[DFT (PBEsol)] orthorhombic VCuLiO4, -3% biaxial strain in the (010) plane (remark: doubtful): direction-averaged in-plane stress σip (positive for tension) = -6.363 GPa
[PET-OMat-S+D3(BJ) (machine-learned potential)] Na4TeO5 (space group P-1), -1.2% biaxial strain in the (100) plane: E(ε) − E(0) = 1.662 meV per atom, direction-averaged in-plane stress σip (positive for tension) = -1.883 GPa
[MACE-MPA-0 (machine-learned potential)] hexagonal Al3Cr2Hf3 (space group P63/mcm) (remark: without LO-TO splitting): highest-frequency Γ mode without LO–TO splitting = 284 cm⁻¹
[PET-MAD-S 1.6 (machine-learned potential)] Hf2Ti2CN3 (space group Pmm2): formation energy from the elements = -1.76 eV atom⁻¹
[DFT (PBEsol)] trigonal Ti2HfC2N (space group P-3m1): D(E) averaged from about 0.2 eV below to about 0.2 eV above EF = 0.241 states/eV per atom, directionally averaged bare plasma frequency = 5.112 eV, ab-plane unscreened plasma frequency = 5.242 eV, c-axis Drude plasma frequency = 4.841 eV, bulk resistivity × MFP, directional mean = 12.91 10⁻¹⁶ Ω m², ρ0λ within the basal plane = 12.19 10⁻¹⁶ Ω m²
[DFT (PBEsol)] low quartz (SiO2) (remark: doubtful: the cell is unstable against strain in DFT): modulus of rigidity (Hill average) = 39.51 GPa, VRH Young's modulus = 81.95 GPa, elastic stiffness coefficient c11 = 74.94 GPa, elastic stiffness coefficient c12 = 2.86 GPa, elastic stiffness coefficient c13 = 5.68 GPa, elastic stiffness coefficient c33 = 88.44 GPa [expt.: shear modulus 44.3 GPa (295 K, Voigt-Reuss-Hill average of measured elastic constants), Young's modulus 76 GPa (quartz, single crystal, whisker, along whisker axis), C11 86.7 GPa (α quartz, single crystal, constant electric field), C12 7.04 GPa (quartz, trigonal, single crystal, 298 K), C13 11.91 GPa (alpha quartz, single crystal), C33 106.1 GPa (quartz, single crystal)]
[PET-MAD-S 1.6 (machine-learned potential)] rhombohedral Ga5N2P2As (space group R3m), +2% uniaxial strain along [0001], other dimensions held: E(ε) − E(0) = 4.367 meV per atom, uniaxial stress (+ tensile, − compressive) = 4.100 GPa
[PBE+D3(BJ)] hexagonal ReVS2Te2 (space group P-6m2): crystallographic density Dx = 8.197 g/cm³, average nearest-neighbor distance ⟨dNN⟩ = 2.536 angstrom, unit cell dimension a = 3.259 angstrom, unit-cell edge length c = 12.25 angstrom, average nearest-neighbor distance at the 6-coordinate V site = 2.363 angstrom
[HSE06@PBE] monoclinic ordered Cs0.5Rb0.5Cl4 (space group Pc), +1.5% biaxial strain in the (100) plane, other dimensions held: calculated band gap = 3.88 eV
[PBE+D3(BJ)] zinc-blende GaP (space group F-43m): bulk modulus K = 83 GPa [expt.: bulk modulus 87.5 GPa (zinc blende, single crystal, single-crystal XRD in diamond anvil cell)]
[DFT (PBE)] tetragonal AlScYN3 (space group I4mm): unit cell dimension a = 3.267 angstrom, unit-cell edge length c = 13.50 angstrom, crystallographic density Dx = 4.676 g/cm³, average nearest-neighbor distance ⟨dNN⟩ = 2.069 angstrom, min. Y–1NN distance = 2.284 angstrom, longest center-to-vertex distance in the Y coordination polyhedron = 2.447 angstrom
[PET-OMat-S (machine-learned potential)] orthorhombic Ni2CoTiSi8 (space group Cmmm) (remark: without LO-TO splitting): highest-frequency Γ mode without LO–TO splitting = 399 cm⁻¹
[DFT (PBEsol)] tetragonal ThGeO4 (space group I41/amd), -2% uniaxial strain along [100]: E(ε) − E(0) = 4.635 meV per atom, uniaxial stress (+ tensile, − compressive) = -5.288 GPa
[DFT (LDA)] CuPt-ordered GaAlAs2 (space group R3m), -0.75% uniaxial strain along [0001] (remark: without LO-TO splitting): highest-frequency Γ mode without LO–TO splitting = 368 cm⁻¹
[PBE+D3] gray antimony (Sb) (remark: without LO-TO splitting): highest-frequency Γ mode without LO–TO splitting = 146 cm⁻¹ [expt.: highest zone-centre phonon 155.8 cm⁻¹ (single crystal, 7 K, femtosecond pump-probe reflectivity)]
[SevenNet-l3i5 (machine-learned potential)] cubic ordered Al0.75In0.25P (space group P-43m), +1% biaxial strain in the (001) plane: frequency of the lowest Γ-point optical mode (negative values denote imaginary frequencies) = 101.9 cm⁻¹